Calculated properties

At the WC level, V3B4 (space group Immm) shows a calculated E_gap of 0.0 eV.

At the DFT-r2SCAN level, α-PbO2-type SnO2 (space group Pbcn) (+5.4% shear strain between [010] and [100]) shows a calculated E_gap of 2.0 eV. When SnO2 (Pbcn) is measured, the band gap is 3.74 eV (film, optical transmission).

At the DFT-HSE06 level, monoclinic LiCdAlTe₃ (space group Cm) shows a calculated E_gap of 2.2 eV.

According to rMGGAC, trigonal CdHg₂STe₂ (space group P3m1) (at the lattice parameters of MgHg₂STe₂) has a calculated E_gap of 0.6 eV.

At the DFT (LDA) level, Ca3STe2 (space group P-3m1) shows a calculated E_gap of 1.0 eV.

At the DFT-HSE06 level, Mg2Lu2Zr (space group I4/mmm) shows a calculated E_gap of 0.0 eV.

According to evGW@r2SCAN, SiSSe (space group Ima2) (at 8 GPa) has a calculated E_gap of 3.2 eV.

At the DFT-HSE06 level, orthorhombic SrSn (space group Cmcm) shows a calculated E_gap of 0.0 eV.

According to DFT-HSE06, rhombohedral TlAlPAs (space group R3m) (at the lattice parameters of InAlPAs) has a calculated E_gap of 0.9 eV.

According to DFT-PBEsol, HfSnPtSe6 (space group R3) (at 4.5 GPa) (remark: doubtful: the gap is so narrow that the bands may be crossed or inverted) has a calculated E_gap of 0.1 eV.

According to DFT-HSE06, AuInAt4 (space group I-4) (on the lattice of AgInAt4) has a calculated E_gap of 1.7 eV.

According to DFT-HSE06, orthorhombic In₄PNSb₂ (space group Amm2) has a calculated E_gap of 0.0 eV.